Simulation summary

Ge6SeTe5 (Cm, no. 8) was studied in DFT (LDA), where its enthalpy of formation equals -0.09 eV atom⁻¹.

NiCoHfSi2 (I-4m2, no. 119) (+1% uniaxial strain parallel to [110]) was studied in DFT-PBEsol, where its magnetic moment per atom equals 0.11 μB per atom.

Ti2Si (Fd-3m, no. 227) was studied in LAK, where its density of states within about 0.4 eV of the Fermi energy equals 0.695 states/eV per atom.

TaAlCa2O6 (P4/mmm, no. 123) was studied in r²SCAN+D3(BJ), where its harmonic average of the effective mass of holes over crystal directions equals 1.222 m_0.

Within DFT-r2SCAN, marcasite-type OsP2 (Pnnm, no. 58) (remark: without LO-TO splitting) is found to have a highest Γ-point phonon frequency of 538 cm^-1.

Within LAK, Y2Sc2GaN5 (R3m) (on the lattice of Y2Sc2InN5) is found to have a calculated energy gap of 1.11 eV.

InS (R3m, no. 160) (external pressure of 1.5 GPa) was studied in PBE+D3(BJ), where its volume per atom equals 24.9 Å3/atom. When InS (Pnnm) at ambient pressure is measured, the volume is 23.29 Å³/atom (diffraction).

ordered In0.2Ga0.8P0.6As0.4 (R3m, no. 160) was studied in DFT-PBE, where its CBM effective mass equals 0.10 m_0.